First-principles data

compound & symmetry & case & functional & remark & atomic volume [Å^3/atom] & experimental value \\
\hline
SrLi$_2$GeS$_3$Se & #8 & - & PET-OMat-S (machine-learned potential) & - & 22.3 & - \\
magnesium cadmium zinc oxide (Mg$_3$CdZn$_3$O$_7$) & #160 & biaxial ε$_∥$ = -1.2%, (0001) plane & MACE-MPA-0 (machine-learned potential) & - & 12.7 & - \\
titanium molybdenum indium carbide (TiMoInC) & #186 & - & DFT (r2SCAN) & - & 14.6 & - \\
Zr4B2SbS & P-6m2 & - & DFT-PBEsol & - & 17.2 & - \\
cerium manganese copper germanide (CeMnCuGe$_2$) & #119 & - & DFT (r2SCAN) & doubtful: the cell isn't fully relaxed & 18.4 & - \\
ordered Sn$_{0.2}$Ge$_{0.8}$Se & #12 & -0.5% uniaxial strain parallel to [100] & MACE-MPA-0 (machine-learned potential) & - & 23.6 & - \\
Ba3In2As2P2 & Cm & -1.5% biaxial strain in the (001) plane & DFT (r2SCAN) & - & 30.3 & - \\
ordered In$_{0.4}$Ga$_{0.6}$As$_{0.4}$Sb$_{0.6}$ & #160 & biaxial ε$_∥$ = +0.8%, (0001) plane & DFT (r2SCAN) & - & 29.2 & - \\
SbNS$_2$Cl$_6$ & #71 & - & r2SCAN+D3(BJ) & - & 25.3 & volume = 26.22 Å³/atom (diffraction) \\
In-Ga compound InGa$_2$ & #139 & biaxial ε$_∥$ = +3%, (001) plane & DFT (r2SCAN) & doubtful: the k-mesh, or the interpolation on it, may be too coarse & 21.6 & - \\
Pb2AuCuS2F2 & P-4m2 & - & DFT (r2SCAN) & - & 18.0 & - \\
CuNpPO & #129 & +2.4% uniaxial strain parallel to [001] & DFT-PBEsol & - & 14.1 & unstrained CuNpPO (P4/nmm): volume = 14.57 Å³/atom (100 K, diffraction) \\
Nb-Ag compound NbAg$_2$ & #71 & - & MACE-MPA-0 (machine-learned potential) & - & 17.6 & - \\
Ba$_2$AsTaO$_6$ & #225 & - & MACE-MPA-0 (machine-learned potential) & - & 14.7 & - \\
VSn2Pt2S10 & P-3m1 & - & rev-vdW-DF2 & - & 20.0 & - \\
ScPtNS & P4/mmm & - & DFT (r2SCAN) & - & 14.3 & - \\
Sc-Ir-Zn compound Sc$_4$Ir$_2$Zn & #166 & - & DFT (r2SCAN) & - & 19.1 & - \\
ordered Zr$_2$Co$_2$Al$_{0.5}$In$_{0.5}$ & #12 & - & DFT (r2SCAN) & - & 16.4 & - \\
Sr-Mg-Au-In compound SrMg$_2$Au$_2$In$_2$ & #166 & - & DFT (r2SCAN) & - & 24.3 & - \\
Ru3As & Pm-3n & - & DFT-PBEsol & - & 14.0 & - \\
scandium indium aluminum nitride (Sc$_2$In$_3$AlN$_6$) & #156 & - & SevenNet-l3i5 (machine-learned potential) & - & 11.8 & - \\
CuBC$_4$N$_4$ & #215 & - & PET-OMat-S (machine-learned potential) & - & 16.0 & - \\
calcium sulfide (CaS) & #194 & - & DFT-PBEsol & - & 27.4 & CaS (Fm-3m): volume = 23.03 Å³/atom (diffraction) \\
Nb-Ru-Al compound Nb$_2$Ru$_5$Al & #47 & - & PET-OMat-S (machine-learned potential) & - & 15.0 & - \\
Ag-Al-Cd compound Ag$_9$Al$_5$Cd & #146 & - & hybrid DFT (HSE06) & - & 18.8 & - \\
tetragonal WBaO$_4$ & - & - & hybrid DFT (HSE06) & - & 17.0 & - \\
Au-In-Sn compound Au$_8$InSn$_2$ & #12 & - & DFT (r2SCAN) & - & 19.2 & - \\
Y-Pd-Ga compound YPdGa & #189 & - & DFT (r2SCAN) & - & 19.6 & - \\
Ca$_3$BaLiB$_3$N$_6$ & #166 & - & DFT (r2SCAN) & - & 13.6 & - \\
Ca-Ga-Pb compound CaGaPb & #194 & - & OFR2 & - & 25.9 & - \\
Ti3PtS8 & R-3m & - & PET-OMat-S+D3(BJ) (machine-learned potential) & - & 18.8 & - \\
molybdenum tin platinum telluride (MoSnPtTe$_6$) & #8 & - & MACE-MPA-0 (machine-learned potential) & - & 28.9 & - \\